Simulation summary

r2SCAN gives BaYO2Cl (space group No. 99) a calculated Eg^dir of 4.155 eV.

Measurements on YCuOSe (tetragonal layered LaCuOS-type, P4/nmm) at ambient pressure find a band gap of 2.58 eV (powder, diffuse reflectance). N12 predicts that YCuOSe (space group No. 129) (at 5 GPa) has a calculated Eg^dir of 1.654 eV.

Experimentally, unstrained HfSe2 (1T, P-3m1) has a smallest direct gap of 2.02 eV (reflectivity). CAM-B3LYP predicts that 1T-HfSe2 (space group No. 164) (-1% uniaxial strain along [11-20]) has a calculated Eg^dir of 4.707 eV.

HSE06 predicts that SrSiO3 (space group No. 19) (on the lattice of BaSiO3) has a calculated Eg^dir of 6.115 eV.

PBEsol gives TiHfO4 (space group No. 88) (on the lattice of TiGeO4) a calculated Eg^dir of 3.590 eV.

Experimentally, LiCl (NaCl structure, Fm-3m) has a band gap of 9.4 eV. DD-r2SCANH predicts that LiCl (space group F-43m) has a calculated Eg^dir of 9.493 eV.

LDA predicts that Na3AuO (space group No. 221) (+3% biaxial strain in the (001) plane) has a calculated Eg^dir of 0.967 eV.

Measurements on CaF2 (Fm-3m) find a smallest direct gap of 12.1 eV (far-UV reflectance). HSE06@PBE gives CaF2 (space group P42/mnm) a calculated Eg^dir of 9.095 eV.

HSE06 predicts that HfZrPtTe6 (space group No. 8) has a calculated Eg^dir of 0.484 eV.

r2SCAN+rVV10 gives CdHgZn3S3Te2 (space group No. 8) a calculated Eg^dir of 0.797 eV.

Experimentally, unstrained SrCu2SiS4 (P31) has a smallest direct gap of 3.4 eV (powder, diffuse reflectance). PBEsol gives SrCu2SiS4 (space group No. 121) (+2.4% biaxial strain in the (001) plane) a calculated Eg^dir of 1.050 eV.

HISS gives Zn3S2Te (space group No. 44) a calculated Eg^dir of 2.617 eV.